First-principles data

formula & symmetry & case & functional & remark & calculated minimum direct energy gap [eV] & experiment \\
\hline
tetragonal AgCd$_{2}$InS$_{4}$ & I-42m, #121 & P = 6 GPa & DFT-HSE06 & - & 1.893 & - \\
trigonal AlBP$_{2}$ & P3m1, #156 & P = 5 GPa & DFT (LDA) & - & 1.415 & - \\
cubic MgZrIrIn & F-43m, #216 & -3% [110] uniaxial strain & DFT-HSE06 & - & 1.821 & - \\
Al4As3Sb & R3m & on the lattice of Ga4As3Sb & mBJ & - & 1.452 & - \\
hexagonal Li3Sb & P63/mmc & - & DD-RSH-CAM & - & 2.596 & Li3Sb (Fm-3m): smallest direct gap 3.1 eV (film, optical) \\
Cd2SSe & R3m & +3% biaxial strain in the (0001) plane & DFT-r2SCAN & - & 1.056 & - \\
triclinic MgBi$_{4}$O$_{8}$ & P-1, #2 & - & DFT-PBEsol & - & 0.798 & - \\
monoclinic ordered Ge$_{0.5}$Si$_{0.5}$SSe & C2, #5 & - & WC & - & 1.782 & - \\
wurtzite SiC & - & -0.5% [11-20] uniaxial strain & DFT-r2SCAN & - & 4.501 & unstrained SiC (3C, F-43m): smallest direct gap 6.0 eV (298 K) \\
orthorhombic Ba$_{2}$PtO$_{4}$ & Pbam, #55 & - & vdW-DF-cx & - & 0.525 & - \\
tetragonal Mg$_{3}$BN$_{3}$ & P4/mmm, #123 & (001) plane strained biaxially by -1.5% & DFT-r2SCAN & - & 1.006 & - \\
rhombohedral ordered Ga$_{0.4}$Al$_{0.6}$As$_{0.4}$Sb$_{0.6}$ & R3m, #160 & P = 1.5 GPa & r2SCAN+SOC & - & 0.699 & - \\
BN & F-43m & - & TASK & - & 10.34 & BN (hexagonal (layered), P63/mmc): smallest direct gap 6.42 eV (film, 300 K, photocurrent excitation spectroscopy) \\
half-Heusler ZrPdSn & - & (111) plane strained biaxially by +2% & TASK & - & 1.387 & - \\
trigonal LiNbO$_{3}$ & - & (0001) plane strained biaxially by -2% & LC-ωPBE & - & 10.62 & unstrained LiNbO3 (R3c): smallest direct gap 3.8 eV (single crystal, optical absorption) \\
cubic Ba$_{2}$MgSeO$_{6}$ & Fm-3m, #225 & in the Ba$_{2}$MgTeO$_{6}$ lattice & DFT-HSE06 & - & 2.414 & - \\
orthorhombic ordered SrS$_{0.25}$Se$_{0.75}$ & Pmmm, #47 & in the Ba$_{4}$SSe$_{3}$ lattice & DFT-r2SCAN & - & 2.942 & - \\
B5Bi2As2Sb & R3m & - & AM05 & - & 0.401 & - \\
orthorhombic NaBiTi$_{2}$O$_{6}$ & Imm2, #44 & - & r2SCAN+D3(BJ)-ATM & - & 2.889 & NaBiTi2O6 (alloy, R3c): band gap 3.26 eV (diffuse reflectance) \\
rhombohedral LiGeF$_{3}$ & R3m, #160 & - & MS1 & - & 5.390 & - \\
KAlO2 & Pna21 & - & r2SCAN+D3(BJ) & - & 4.641 & - \\
orthorhombic ordered Cd$_{0.5}$Zn$_{0.5}$S$_{0.75}$Se$_{0.25}$ & Pmm2, #25 & - & mBJ & - & 2.604 & - \\
Al4C2SSe & I-4 & - & evGW0@r2SCAN & - & 2.574 & - \\
cubic NaAgSe & F-43m, #216 & - & rSCAN & - & 0.488 & - \\
cubic AlVO$_{4}$ & F-43m, #216 & - & r2SCANh & - & 4.864 & - \\
orthorhombic YSc$_{2}$AlN$_{4}$ & Pmmm, #47 & - & DFT-HSE06 & - & 1.340 & - \\
tetragonal HfSiO$_{4}$ & I4$_{1}$/amd, #141 & (100) plane strained biaxially by +2% & RS-DDH & - & 8.324 & - \\
CaAsH & P21/m & on the lattice of SrAsH & PBEsol0+SOC & - & 2.043 & - \\
WAlO4 & C2/m & +2% biaxial strain in the (001) plane & DFT (LDA) & - & 1.107 & - \\
Ruddlesden-Popper Ba$_{2}$ZrO$_{4}$ & I4/mmm, #139 & P = 12 GPa & B3LYP & - & 5.229 & - \\
tetragonal SrBe$_{2}$As$_{2}$ & I4/mmm, #139 & - & DFT-r2SCAN & - & 1.103 & - \\
cubic Cu$_{3}$AsS$_{4}$ & P-43m, #215 & +1% [110] uniaxial strain & HISS & doubtful & 1.446 & unstrained Cu3AsS4 (Pmn21): smallest direct gap 1.44 eV (optical and photocurrent spectra) \\